Q: What does RPA@PBEsol give for Nb2Cr3Ru (R-3m) (remark: doubtful: it includes the strain energy of another functional's geometry)?
A: The E_f is -0.07 eV atom⁻¹.

Q: What does SCAN+rVV10 give for NaBrF2 (R-3m)?
A: The effective mass of electrons is 0.80 m0.

Task: estimate the WC result for Y4PSe2Te (P2/m).
Answer: E_f -1.74 eV atom⁻¹

Task: estimate the GGA-PBEsol result for Mg5ZnS4Te2 (P3m1).
Answer: B0 50 GPa

Task: estimate the rVV10 result for C16H6Cl2N4 (P21/c) (at 2 GPa).
Answer: calculated E_gap 1.28 eV

Q: What does optPBE-vdW give for CsSnSb (P6_3mc)?
A: The harmonic mean of the directional hole effective masses is 0.233 m0, the G_VRH is 11.99 GPa, the E_Hill is 30.09 GPa, the elastic stiffness constant C11 is 35.62 GPa and the elastic stiffness constant C12 is 14.37 GPa.

Task: estimate the GGA-PBEsol result for Na2SiSe3 (Cmc2_1).
Answer: volume 27.5 Å³ per atom

Task: estimate the GGA-PBEsol result for Al6Si5 (R-3c).
Answer: effective mass of electrons 0.25 m0

Q: What does DFT-LDA give for BeCu2SiS4 (Aem2)?
A: The ΔE relative to the I-42m configuration is -17.56 meV per atom.

Q: What does r²SCAN give for AgYTe2 (I-42d)?
A: The G_VRH is 5.54 GPa, the E_Hill is 15.84 GPa, the elastic stiffness constant C11 is 41.21 GPa, the elastic stiffness constant C12 is 33.36 GPa and the elastic stiffness constant C13 is 35.98 GPa.

Q: What does rev-vdW-DF2 give for Hg3GeO4 (P1) (ε_biax = +1.5% in the (100) plane)?
A: The E(ε) − E(0) is 1.930 meV per atom and the average in-plane stress (tensile positive) is 1.349 GPa.

Q: What does r²SCAN give for Ba2SbAsO6 (Cm)?
A: The effective mass of electrons is 0.38 m0.

Task: estimate the PET-OMAD-S (machine-learned potential) result for V2Ir3Hg (P4/mmm).
Answer: B0 226 GPa

Task: estimate the HSE result for BaGe2As2 (P4_2mc) (+4.5% shear deformation between [001] and [100]).
Answer: calculated direct band gap 0.968 eV, E(ε) − E(0) 5.439 meV per atom and shear stress component 1.444 GPa

Task: estimate the WC result for PtCoNi2B4 (Pm) (remark: doubtful: it includes the strain energy of another functional's geometry).
Answer: E_f -0.20 eV atom⁻¹

In the lab, LaSb (Fm-3m) shows a bulk modulus of 71.5 GPa (powder, high-pressure X-ray diffraction).
Q: What does GGA-PBEsol give for LaSb (P4/mmm)?
A: The B0 is 63 GPa.

Q: What does BEEF-vdW give for Fe5Pt4Ni (P4/mmm) (+1.5% uniaxial strain along [001], other dimensions held)?
A: The mean density of states in a window of roughly ±0.2 eV centred on EF is 0.660 states/eV per atom, the spin polarization P close to the Fermi level is -46.18 % and the largest local spin magnetic moment μ_spin is 2.878 Bohr magnetons.

Task: estimate the DFT-LDA result for CaAg6Ge2 (P4/mmm) (ε_biax = -1% in the (001) plane).
Answer: mean density of states in a window of roughly ±0.2 eV centred on EF 0.310 states/eV per atom

Q: What does DFT-LDA give for HfZr3Si8 (P-1)?
A: The mean density of states in a window of roughly ±0.4 eV centred on EF is 0.277 states/eV per atom.

Q: What does HSE give for Ca2Si3O8 (C2/m) (+0.5% biaxial strain in the (001) plane)?
A: The calculated direct band gap is 6.607 eV, the median optical transition energy E_med is 14.84 eV, the E(ε) − E(0) is 0.317 meV per atom and the average in-plane stress (tensile positive) is 1.208 GPa.

Q: What does r²SCAN give for MgNbRuAl (F-43m)?
A: The lowest ω_opt(Γ) (< 0 if imaginary) is 189.6 cm-1.

Task: estimate the B3LYP result for AgCuAl2Se4 (I-42m).
Answer: calculated E_gap 2.15 eV

Q: What does vdW-DF3-opt1 give for Hf2Ge (I4/mcm) (+3% uniaxial strain along [110], other dimensions held)?
A: The mean density of states in a window of roughly ±0.2 eV centred on EF is 0.426 states/eV per atom and the uniaxial tensile stress (negative in compression) is 6.983 GPa.

Task: estimate the LDA (VWN) result for Ti2Cr (I4/mmm) (ε_biax = +3% in the (001) plane).
Answer: mean density of states in a window of roughly ±0.2 eV centred on EF 1.861 states/eV per atom and mean carrier speed at the Fermi energy 2.226 10⁵ m/s